Simulation summary

Task: estimate the PBEsol result for Sr2AsF [P4/mmm].
Answer: bulk modulus B 48 GPa

Q: What does SevenNet-0 (machine-learned potential) give for tetragonal CaLaAlO₄ [I4mm, No. 107]?
A: The bulk modulus B is 146 GPa.

Q: What does PET-OMAD-S (machine-learned potential) give for monoclinic Ge₃Si₈C [Cm, No. 8]?
A: The bulk modulus B is 83 GPa.

When SrCl2 (Fm-3m) is measured, the bulk modulus is 34.3 GPa (195 K, from ultrasonic pulse-echo elastic constants).
Task: estimate the MACE-MPA-0 (machine-learned potential) result for fluorite-type SrCl₂ [Fm3̄m, No. 225].
Answer: bulk modulus B 37 GPa

Task: estimate the PBEsol result for tetragonal In₂GaSb₃ [I4̄m2, No. 119].
Answer: bulk modulus B 45 GPa

Task: estimate the PBE+D3(BJ) result for tetragonal CaSrGe₂O₆ [P4/mmm, No. 123].
Answer: bulk modulus B 161 GPa

Task: estimate the MACE-MPA-0 (machine-learned potential) result for tetragonal Ba₂LaCu₂VO₈ [P4/mmm, No. 123].
Answer: bulk modulus B 104 GPa

Q: What does MACE-MPA-0 (machine-learned potential) give for tetragonal Mg₄ZnO₅ [I4/mmm, No. 139]?
A: The bulk modulus B is 153 GPa.

Measurements on W (Im-3m) find a bulk modulus of 311 GPa (bcc, single crystal, 300 K, adiabatic).
Q: What does SevenNet-0 (machine-learned potential) give for cubic W [Im3̄m, No. 229]?
A: The bulk modulus B is 300 GPa.

Task: estimate the SevenNet-0 (machine-learned potential) result for tetragonal Li₃AgO₃ [P4₂/mnm, No. 136].
Answer: bulk modulus B 66 GPa

In experiments on Te (P3221), the bulk modulus is 23 GPa (298 K, isothermal).
Task: estimate the PBE+D3(BJ) result for trigonal Te [P3₂21, No. 154].
Answer: bulk modulus B 36 GPa

Experimentally, CeB6 (Pm-3m) has a bulk modulus of 191 GPa (from measured elastic constants).
Q: What does MACE-MPA-0 (machine-learned potential) give for cubic CeB₆ [Pm3̄m, No. 221]?
A: The bulk modulus B is 186 GPa.

Task: estimate the PBE+D3(BJ) result for hexagonal TaWS₂Se₂ [P6̄m2, No. 187].
Answer: bulk modulus B 59 GPa

Q: What does PBEsol give for HgCd3S2Se2 [P3m1]?
A: The bulk modulus B is 56 GPa.

Task: estimate the SevenNet-l3i5 (machine-learned potential) result for rhombohedral LiSbTi₂S₆ [R3, No. 146].
Answer: bulk modulus B 50 GPa

Q: What does PBEsol give for B2 NiMn [Pm-3m]?
A: The bulk modulus B is 175 GPa.

Q: What does SevenNet-0 (machine-learned potential) give for tetragonal In₄GaAs₂Bi₃ [I4̄m2, No. 119]?
A: The bulk modulus B is 37 GPa.

Task: estimate the LDA result for orthorhombic InGaPSb [Pmm2, No. 25].
Answer: bulk modulus B 62 GPa

In the lab, Si (Fd-3m) shows a bulk modulus of 98 GPa (diamond).
Q: What does PBEsol give for diamond cubic Si [Fd-3m]?
A: The bulk modulus B is 94 GPa.

Task: estimate the PET-MAD-S 1.6 (machine-learned potential) result for cubic LiCdPdSn [F4̄3m, No. 216].
Answer: bulk modulus B 76 GPa

Q: What does MACE-MPA-0 (machine-learned potential) give for GaY2N3 [P3m1]?
A: The bulk modulus B is 105 GPa.

Task: estimate the PET-OMat-S (machine-learned potential) result for Sn3C2Ge [Imm2].
Answer: bulk modulus B 81 GPa

Task: estimate the PET-OMat-S (machine-learned potential) result for hexagonal Cr₄GaInC₂ [P6̄m2, No. 187].
Answer: bulk modulus B 140 GPa

Task: estimate the Stillinger-Weber (force field) result for orthorhombic Cd₄HgSe₅ [Imm2, No. 44].
Answer: bulk modulus B 53 GPa

Task: estimate the PBE result for rhombohedral Zr₂Co₂BiSb [R3m, No. 160].
Answer: bulk modulus B 127 GPa

Q: What does PBEsol give for ScMn2AlC [P4/mmm] (spins ferromagnetic)?
A: The bulk modulus B is 164 GPa.

As measured, LiF (Fm-3m) has a bulk modulus of 69.58 GPa (rock salt, 295 K, adiabatic, Hill average from single-crystal constants, ultrasonic pulse).
Q: What does MACE-MPA-0+D3(BJ) (machine-learned potential) give for B1 LiF?
A: The bulk modulus B is 73 GPa.

Task: estimate the LDA result for cubic BiSb [Fm3̄m, No. 225].
Answer: bulk modulus B 62 GPa

Experiment gives CoF2 (P42/mnm) a bulk modulus of 102 GPa.
Task: estimate the PET-OMat-S (machine-learned potential) result for rutile CoF₂.
Answer: bulk modulus B 97 GPa

Q: What does MACE-MPA-0 (machine-learned potential) give for MoRuSi [F-43m]?
A: The bulk modulus B is 225 GPa.

Task: estimate the MACE-MPA-0 (machine-learned potential) result for trigonal TiRhAl [P3m1, No. 156].
Answer: bulk modulus B 100 GPa

Q: What does PBEsol give for Pb3SeTe2 [P-6m2]?
A: The bulk modulus B is 46 GPa.